First-principles data

Q: What does DFT-PBE give for orthorhombic CuMnVO₄ (Cmcm)?
A: The net magnetization is 0.00 μB per atom.

Q: What does r2SCAN+rVV10 give for orthorhombic ReO₃Cl (Immm)?
A: The calculated density is 5.12 g/cm3, the formation energy ΔEcp relative to the most competing phases is 47 meV/atom and the cohesive energy Ec is 4.99 eV atom⁻¹.

Task: estimate the DFT (r2SCAN) result for hexagonal ZrAuAl (P-6m2).
Answer: calculated density 9.45 g/cm3, formation energy ΔEcp relative to the most competing phases 8 meV/atom, cohesive energy Ec 4.92 eV atom⁻¹ and DOS at EF 0.49 per eV per atom

Q: What does r2SCAN+rVV10 give for Rb2AgPS4 (Fddd)?
A: The atomic volume is 28.2 Å³/atom.

Q: What does DFT (r2SCAN) give for hexagonal LiIr₃ (P6₃/mmc)?
A: The atomic volume is 13.9 Å³/atom.
Measurements on LiIr3 (Imm2) find a volume of 13.57 Å³/atom (diffraction).

Q: What does DFT (r2SCAN) give for orthorhombic NbV₅Ge₂C (Amm2)?
A: The atomic volume is 13.0 Å³/atom.

Task: estimate the DFT-PBE result for A15 V₃Ga.
Answer: net magnetization 0.18 μB per atom

Task: estimate the r2SCANh result for Li2ZnS2 (P3m1).
Answer: net magnetization 0.00 μB per atom

Q: What does DFT (r2SCAN) give for orthorhombic ThScPd (Pnma)?
A: The calculated density is 8.81 g/cm3, the formation energy ΔEcp relative to the most competing phases is 72 meV/atom, the cohesive energy Ec is 5.22 eV atom⁻¹ and the DOS at EF is 1.05 per eV per atom.

Task: estimate the r2SCAN+rVV10 result for monoclinic Rb₂AgAuBr₆ (C2/m).
Answer: formation energy per atom -0.99 eV atom⁻¹

Q: What does DFT-PBE give for monoclinic K₂SnBr₆?
A: The formation energy per atom is -1.20 eV atom⁻¹.
Experimentally, it has a formation enthalpy of -1214 kJ/mol (at 298 K, by solution calorimetry).

Q: What does G0W0 from HSE06 give for FeAuF6 (R-3) (start: HSE06)?
A: The QP energy gap Eg from HSE06-based G0W0 is 4.06 eV, the G0W0/HSE06 lowest spin-allowed direct bandgap is 5.12 eV, the spin splitting of the conduction band edge (HSE06+G0W0) is 1.52 eV and the VBM spin splitting (G0W0, HSE06 starting point) is 1.05 eV.

Task: estimate the r2SCAN+U+rVV10 result for monoclinic Tl₂CoVCl₆ (Pc).
Answer: calculated density 5.02 g/cm3 and formation energy ΔEcp relative to the most competing phases 3 meV/atom

Task: estimate the DFT (r2SCAN) result for orthorhombic EuCuSi (Pnma).
Answer: calculated density 7.05 g/cm3, formation energy ΔEcp relative to the most competing phases 36 meV/atom, cohesive energy Ec 4.03 eV atom⁻¹ and DOS at EF 0.93 per eV per atom

Task: estimate the DFT (r2SCAN) result for tetragonal YRh₂SnSi (P4/nmm).
Answer: formation energy per atom -0.96 eV atom⁻¹

Q: What does DFT-PBE give for orthorhombic YPtIn₂ (Cmcm) (compare: elements)?
A: The equilibrium volume V0 (GGA-PBE) is 22.46 Å³/atom and the PBE formation energy is -0.752 eV atom⁻¹.

Task: estimate the DFT (r2SCAN) result for rhombohedral HoBi₄Sb₁₂ (R-3m).
Answer: formation energy per atom -0.05 eV atom⁻¹

Q: What does DFT (r2SCAN) give for tetragonal Gd₂GaGe₂ (P4/mbm)?
A: The formation energy per atom is -0.76 eV atom⁻¹.

Task: estimate the DFT (r2SCAN) result for A15 Mo₃Be.
Answer: calculated density 8.79 g/cm3, formation energy ΔEcp relative to the most competing phases 126 meV/atom, cohesive energy Ec 5.17 eV atom⁻¹ and DOS at EF 0.75 per eV per atom
Experimentally, it has a density of 8.425 g/cm³ (X-ray density).

Task: estimate the DFT (r2SCAN) result for tetragonal CoGa₂Te₄ (I-4).
Answer: formation energy per atom -0.31 eV atom⁻¹

Task: estimate the DFT (r2SCAN) result for tetragonal CrO (P4₂/mmc) (transition: Néel).
Answer: ΔE (magnetically ordered → spin-disordered) 143 meV per spin, fraction of the local moment magnitude retained in the spin-disordered state 101 % and change in pressure from ordered to disordered local moments 2.2 GPa

Q: What does DFT (r2SCAN) give for rhombohedral Ba₂BiTaO₆ (R-3)?
A: The calculated density is 8.00 g/cm3, the formation energy ΔEcp relative to the most competing phases is 10 meV/atom and the cohesive energy Ec is 5.91 eV atom⁻¹.

Q: What does DFT (r2SCAN) give for trigonal Tl₂FePd₃S₆ (P-3m1)?
A: The formation energy per atom is -0.47 eV atom⁻¹.

Task: estimate the DFT (r2SCAN) result for NbCrB4 (P6/mmm) (no spin).
Answer: formation energy per atom -0.48 eV atom⁻¹

Task: estimate the DFT-PBE result for IrZnB (Fdd2).
Answer: formation energy per atom -0.14 eV atom⁻¹

Q: What does DFT (r2SCAN) give for MgMn2Ni4Sn (P4/mmm)?
A: The formation energy per atom is -0.21 eV atom⁻¹.

Q: What does DFT-PBE give for AgY2MnO6 (P21/c)?
A: The calculated minimum direct energy gap is 0.21 eV.

Task: estimate the r2SCAN+rVV10 result for KLaCd2S4 (R-3m).
Answer: formation energy per atom -1.45 eV atom⁻¹

Q: What does DFT-PBE give for GdAlO3 (R-3c)?
A: The atomic volume is 10.6 Å³/atom.
In the lab, GdAlO3 (Pnma) shows a volume of 10.38 Å³/atom (295 K, diffraction).

Q: What does DFT (r2SCAN) give for orthorhombic Ba₂HfTiO₆ (Amm2)?
A: The calculated density is 7.13 g/cm3, the formation energy ΔEcp relative to the most competing phases is 3 meV/atom and the cohesive energy Ec is 6.74 eV atom⁻¹.

Task: estimate the r2SCAN with independent particles and HSE06's gap, at 589 nm result for enargite-type Cu₃PS₄ (gap: HSE06, wavelength: 589, thickness: 500).
Answer: index of refraction n for 589 nm light 3.06 and optical birefringence at 589 nm 0.038

Task: estimate the DFT (r2SCAN) result for triclinic Na₂Li₅Cu₂Cl₁₁ (P-1).
Answer: calculated minimum direct energy gap 1.32 eV